First-principles data

We ran revPBE on YSc$_2$InN$_4$ (I4/mmm, no. 139) and found that its cell volume per atom is 13.0 Å³/atom.
When Cd$_2$Zn$_3$S$_3$Se$_2$ (R3m, no. 160) is calculated with MACE-MPA-0 (machine-learned potential), the lowest Γ-point phonon frequency excluding acoustic modes (imaginary reported as negative) is 30.26 cm^-1.
We ran DFT (LDA) on PbSrHfZrO$_6$ (F$\bar{4}$3m, no. 216) (on the lattice of BaSrHfZrO6) and found that its computed direct band gap is 3.112 eV.
When Sc$_4$InAl$_3$N$_8$ (C2/m, no. 12) is calculated with DFT-r2SCAN (remark: doubtful: it includes the strain energy of another functional's geometry), the ΔH$_f$ is -1.53 eV/atom.
When NiAs-type NiTe (P63/mmc) is calculated with SevenNet-l3i5 (machine-learned potential), the cell volume per atom is 18.5 Å³/atom. In the lab, it shows a volume of 18.45 Å³/atom (diffraction).
When PrCo4P12 (Im-3) is calculated with DFT-PBE, the cell volume per atom is 14.1 Å³/atom.
We ran DFT-r2SCAN on WTaS$_2$Se$_2$ (P$\bar{6}$m2, no. 187) and found that its DOS near E$_F$ (about ±0.2 eV) is 0.418 states/eV per atom.
When TiCoAg$_2$Al$_2$ (Amm2, no. 38) (on the lattice of TiCoPt2Al2) is calculated with DFT-PBE, the average nearest-neighbor distance ⟨d$_{NN}$⟩ is 2.580 angstrom and the average Ag-site bond length (12 nearest neighbors) is 2.744 angstrom.
We ran DFT-PBEsol on Ta$_3$BiN$_4$O$_4$ (Cm, no. 8) and found that its computed VBM–CBM gap is 1.05 eV.
We ran r²SCAN+rVV10 on β-AgBiSe$_2$ and found that its computed VBM–CBM gap is 0.38 eV. Experiment gives AgBiSe2 (P-3m1) a band gap of 0.6 eV (at an unstated temperature).
We ran DFT-PBEsol on TiNbSi2 (Immm) (-3.6% uniaxial strain along [010]) (remark: without LO-TO splitting) and found that its top zone-centre optical mode is 382 cm^-1.
When fcc Pd is calculated with DFT-PBE, the cell volume per atom is 15.3 Å³/atom. Measurements on Pd (Fm-3m) find a volume of 14.75 Å³/atom (diffraction).
We ran MACE-MPA-0 (machine-learned potential) on TiTaO$_4$ (I$\bar{4}$m2, no. 119) (-2% uniaxial strain along [100]) and found that its cell volume per atom is 12.5 Å³/atom.
We ran DFT-PBEsol on Mn$_2$SSe (P$\bar{6}$m2, no. 187) (at 10 GPa) (remark: doubtful) and found that its DOS near E$_F$ (about ±0.2 eV) is 0.324 states/eV per atom.
We ran DFT-PBEsol on Be$_2$RuPt (P4/mmm, no. 123) and found that its B$_0$ is 238 GPa.
We ran DFT-PBE on H$_2$InTiO$_4$ (Pm, no. 6) (on the lattice of H2InCrO4) and found that its average nearest-neighbor distance ⟨d$_{NN}$⟩ is 1.406 angstrom and its average Ti-site bond length (6 nearest neighbors) is 2.069 angstrom.
When CoGa$_3$ (P4$_2$/mnm, no. 136) is calculated with TPSS (remark: doubtful: it includes the strain energy of another functional's geometry), the ΔH$_f$ is -0.29 eV/atom. Experiment gives it a formation enthalpy of -117.6 kJ/mol, or -0.3047 eV/atom (powder, 298 K, direct synthesis calorimetry).
We ran DFT-PBEsol on ferruccite (NaBF4) (Cmcm) and found that its lattice parameter a is 6.831 angstrom, its b lattice parameter is 6.167 angstrom, its cell length c is 6.837 angstrom, its density is 2.532 g/cm3 and its average nearest-neighbor distance ⟨d$_{NN}$⟩ is 1.559 angstrom. As measured, NaBF4 (Cmcm) has a = 6.842, b = 6.272, c = 6.795 Å (293 K, synchrotron powder XRD, on the paper's own axes) and a density of 2.5 g/cm³ (ferruccite, given as specific gravity).
We ran DFT (LDA) on CdZnS$_2$ (Ima2, no. 46) and found that its computed VBM–CBM gap is 1.52 eV.
When Ga$_4$SeTe$_5$ (R$\bar{3}$m, no. 166) is calculated with r²SCAN+rVV10, the DOS near E$_F$ (about ±0.2 eV) is 0.332 states/eV per atom.
We ran DFT-PBEsol on an atomically thin sheet of Cd$_2$PCl (+0.8% uniaxial strain in its plane, at right angles to a shortest lattice vector) (remark: doubtful) and found that its E$_{vac}$ − E$_F$ is 4.70 eV.
We ran DFT-r2SCAN on MnZnSi$_2$O$_6$ (C2/c, no. 15) and found that its computed E$_{CBM}$ − E$_{VBM}$ over the mesh k-points only (may exceed the true E$_g$, taken as 0 if below 0.1 eV) is 2.42 eV.
We ran PET-OMat-S (machine-learned potential) on SiC (Cm, no. 8) and found that its cell volume per atom is 10.7 Å³/atom. Experimentally, SiC (R3m) has a volume of 10.33 Å³/atom (diffraction).
When Li$_4$AsI (I4/mmm, no. 139) is calculated with DFT (LDA), the lowest Γ-point phonon frequency excluding acoustic modes (imaginary reported as negative) is -60.56 cm^-1.
When Ga$_6$PAs$_2$Sb$_3$ (Pm, no. 6) (+1% uniaxial strain along [010]) is calculated with DFT-PBEsol, the cell volume per atom is 25.2 Å³/atom.
When SnSSe (C2/m, no. 12) (+1% uniaxial strain along [010]) is calculated with PBEsol+D3(BJ), the effective mass of electrons is 0.32 m_0.
When SrCaZr2O6 (P4mm) is calculated with rigid-ion Morse (force field) (remark: doubtful), the elastic modulus C$_{44}$ is 65.51 GPa, the ν$_H$ is 0.272, the isotropic aggregate V$_P$ is 8.148 km/s, the aggregate shear-wave velocity V$_S$ is 4.558 km/s and the Debye temperature (elastic) is 623.8 K.
When Mg$_4$ZnSe$_5$ (C2/m, no. 12) is calculated with DFT-PBE, the cell volume per atom is 20.6 Å³/atom.
We ran DFT-PBE on GaSb$_2$P$_2$As (P3m1, no. 156) (remark: doubtful: it relaxed to a cell whose proportions differ from the given one's by over 8%) and found that its ΔH$_f$ is 0.09 eV/atom.
When RhCu (Pm$\bar{3}$m, no. 221) is calculated with DFT-PBE, the net magnetic moment μ is 0.50 Bohr magnetons per atom.
When Ti$_4$TeS$_3$ (P$\bar{6}$m2, no. 187) is calculated with MACE-MPA-0 (machine-learned potential), the cell volume per atom is 16.2 Å³/atom.
We ran MACE-MPA-0 (machine-learned potential) on SnGe$_9$ (R3m, no. 160) and found that its B$_0$ is 69 GPa.